{"formula": "potassium nickel trichloride (KNiCl3)", "sg": "Imma, #74", "xc": "r2SCAN+rVV10", "atomic volume [Å3/atom]": 21.6, "measured": "KNiCl3 (P63cm): volume = 23.80 Å³/atom (diffraction)"}
{"formula": "AgTcO(PO4)", "sg": "Pna2_1, #33", "xc": "r²SCAN", "atomic volume [Å3/atom]": 12.6}
{"formula": "MnV3(OH)12", "sg": "P1, #1", "xc": "r2SCAN+U+rVV10", "atomic volume [Å3/atom]": 7.6}
{"formula": "PrFe2Si2 (praseodymium iron silicide)", "sg": "I4/mmm, #139", "xc": "GGA-PBE", "atomic volume [Å3/atom]": 16.0, "measured": "volume = 16.21 Å³/atom (diffraction)"}
{"formula": "SrCrHO2", "sg": "Pmma, #51", "xc": "r²SCAN", "atomic volume [Å3/atom]": 11.2}
{"formula": "manganese metagermanate (MnGeO3)", "sg": "Pm-3m, #221", "xc": "r²SCAN", "atomic volume [Å3/atom]": 10.0, "measured": "MnGeO3 (Pbca): volume = 12.20 Å³/atom (diffraction)"}
{"formula": "KLa(CO3)2", "sg": "I-42d, #122", "xc": "r²SCAN", "atomic volume [Å3/atom]": 17.2}
{"formula": "FeHfTa4O13 (iron hafnium tantalum oxide)", "sg": "Cm, #8", "xc": "GGA-PBE", "atomic volume [Å3/atom]": 14.1}
{"formula": "NiCoSe2 (nickel cobalt selenide)", "sg": "P-4m2, #115", "xc": "r²SCAN", "atomic volume [Å3/atom]": 20.2}
{"formula": "CuAl2-type iron digermanide", "xc": "r²SCAN", "atomic volume [Å3/atom]": 14.3}
{"formula": "FeVO(PO4)", "sg": "P-1", "xc": "r2SCAN+U", "atomic volume [Å3/atom]": 11.3}
{"formula": "LiMgPdP", "sg": "F-43m", "xc": "r²SCAN", "atomic volume [Å3/atom]": 14.7}
{"formula": "CaLuRh3Si (calcium lutetium rhodium silicide)", "sg": "R-3m, #166", "xc": "r²SCAN", "atomic volume [Å3/atom]": 16.8}
{"formula": "P2NH3S2", "sg": "P1, #1", "xc": "r2SCAN+D4", "atomic volume [Å3/atom]": 16.7}
{"formula": "Sr-Ga compound SrGa3", "sg": "P6_3/mmc, #194", "case": "without spin polarization", "xc": "GGA-PBE", "atomic volume [Å3/atom]": 23.9}
{"formula": "ReO3", "sg": "Pmmm", "xc": "r²SCAN", "atomic volume [Å3/atom]": 13.8, "measured": "ReO3 (Pm-3m): volume = 13.02 Å³/atom (diffraction)"}
{"formula": "Cs-Sr-Ca-Bi compound Cs2SrCaBi2", "sg": "Pccm, #49", "xc": "GGA-PBE", "atomic volume [Å3/atom]": 48.9}
{"formula": "CsInBr2 (cesium indium bromide)", "sg": "Amm2, #38", "xc": "r²SCAN", "atomic volume [Å3/atom]": 38.2}
{"formula": "Ca2BN2(N3)", "sg": "P4/mmm, #123", "xc": "r²SCAN", "atomic volume [Å3/atom]": 13.9}
{"formula": "Mn-Ir compound MnIr", "sg": "I4_1/amd, #141", "xc": "r²SCAN", "atomic volume [Å3/atom]": 13.8, "measured": "MnIr (P4/mmm): volume = 13.53 Å³/atom (diffraction)"}
{"formula": "Ho3NiAl3Si2 (holmium nickel aluminum silicide)", "sg": "P-62m, #189", "xc": "GGA-PBE", "atomic volume [Å3/atom]": 18.7}
{"formula": "Cs2BaSrI6", "sg": "P21/m", "xc": "r2SCAN+rVV10", "atomic volume [Å3/atom]": 47.2}
{"formula": "Dion–Jacobson layered perovskite CsLaNb2O7", "xc": "r²SCAN", "atomic volume [Å3/atom]": 15.7, "measured": "volume = 15.49 Å³/atom (296 K, diffraction)"}
{"formula": "K5SbTe", "sg": "P4/mmm, #123", "xc": "GGA-PBE", "atomic volume [Å3/atom]": 42.4}
{"formula": "Li3NbSe4 (lithium niobium selenide)", "sg": "P-43m, #215", "xc": "GGA-PBE", "atomic volume [Å3/atom]": 31.3}
{"formula": "LuSe2 (lutetium selenide)", "sg": "P4/nmm, #129", "xc": "r²SCAN", "atomic volume [Å3/atom]": 22.0}
{"formula": "hexagonal cesium vanadium trichloride", "xc": "HSE", "atomic volume [Å3/atom]": 28.9, "measured": "volume = 27.28 Å³/atom (diffraction)"}
{"formula": "GdCu", "sg": "Pm-3m", "xc": "r²SCAN", "atomic volume [Å3/atom]": 21.2, "measured": "volume = 21.47 Å³/atom (diffraction)"}
{"formula": "GdCoIr2B2 (gadolinium cobalt iridium boride)", "sg": "P6_222, #180", "xc": "r²SCAN", "atomic volume [Å3/atom]": 12.7}
{"formula": "KLi2Gd2As3", "sg": "P-6m2", "xc": "r²SCAN", "atomic volume [Å3/atom]": 24.1}
{"formula": "cesium oxide (Cs2O)", "sg": "P2_1/c, #14", "xc": "r²SCAN", "atomic volume [Å3/atom]": 30.9, "measured": "Cs2O (R-3m): volume = 33.10 Å³/atom (diffraction)"}
{"formula": "RbTiCl3 (rubidium titanium chloride)", "sg": "C2/c, #15", "xc": "r2SCAN+U+rVV10", "atomic volume [Å3/atom]": 26.2}